MgTi2O4 (Fd-3m): calculated and measured properties

### Density
| source | value | notes |
|---|---|---|
| PBEsol | 4.084 g/cm³ | calculated |
| r2SCAN | 4.01 g/cm³ | calculated |
| lab | 4.05 g/cm³ | spinel, pycnometry |

### Lattice constant a
| source | value | notes |
|---|---|---|
| r2SCAN | 8.462 Å | calculated |
| PBEsol | 8.428 Å | calculated |
| lab | 8.474 Å | spinel, normal spinel |
| lab | 8.496 Å | cubic spinel, 275 K, neutron powder diffraction |